Simulation summary

[r2SCAN+rVV10] Ag2F2O5P2 in C2/c, monoclinic: rate of change of the band gap with pressure = 30.3 meV/GPa, calculated dE_g/d ln V = -1.10 eV, calculated a_V (lowest direct gap) = -1.10 eV, bulk modulus under hydrostatic loading = 36.2 GPa
[r2SCAN] BiCs2F6Tl in Fm-3m, cubic: rate of change of the band gap with pressure = -153 meV/GPa, calculated dE_g/d ln V = 5.03 eV, calculated a_V (lowest direct gap) = 5.03 eV, bulk modulus under hydrostatic loading = 33.0 GPa
[r2SCAN] dimagnesium silicide in Fm-3m, cubic: rate of change of the band gap with pressure = -18.9 meV/GPa, calculated dE_g/d ln V = 1.10 eV, bulk modulus under hydrostatic loading = 58.2 GPa [experiment: bulk modulus = 55 GPa (Voigt average from measured stiffnesses)]
[r2SCAN+U] Be3Ge3Mn4O12Se in P-43n, cubic: rate of change of the band gap with pressure = 14.0 meV/GPa, calculated dE_g/d ln V = -1.56 eV, calculated a_V (lowest direct gap) = -1.60 eV, slope of ln(magnetic moment) vs. ln(volume) = 0.07, bulk modulus under hydrostatic loading = 111 GPa
[r2SCAN+rVV10] AlCu2InTe4 in I-4, tetragonal: rate of change of the band gap with pressure = 66.8 meV/GPa, calculated dE_g/d ln V = -3.69 eV, calculated a_V (lowest direct gap) = -3.83 eV, bulk modulus under hydrostatic loading = 55.3 GPa
[r2SCAN] H5Na3Ni in Cmcm, orthorhombic: rate of change of the band gap with pressure = -6.0 meV/GPa, calculated dE_g/d ln V = 0.20 eV, calculated a_V (lowest direct gap) = -0.62 eV, bulk modulus under hydrostatic loading = 33.0 GPa
[r2SCAN] γ-magnesium dihydride in Pbcn, orthorhombic: rate of change of the band gap with pressure = 22.1 meV/GPa, calculated dE_g/d ln V = -1.13 eV, calculated a_V (lowest direct gap) = -0.17 eV, bulk modulus under hydrostatic loading = 50.9 GPa [experiment: bulk modulus = 44 GPa (295 K)]
[r2SCAN] Ag2ZnSiSe4 in I-4: rate of change of the band gap with pressure = 52.9 meV/GPa, calculated dE_g/d ln V = -3.05 eV, calculated a_V (lowest direct gap) = -2.89 eV, bulk modulus under hydrostatic loading = 57.6 GPa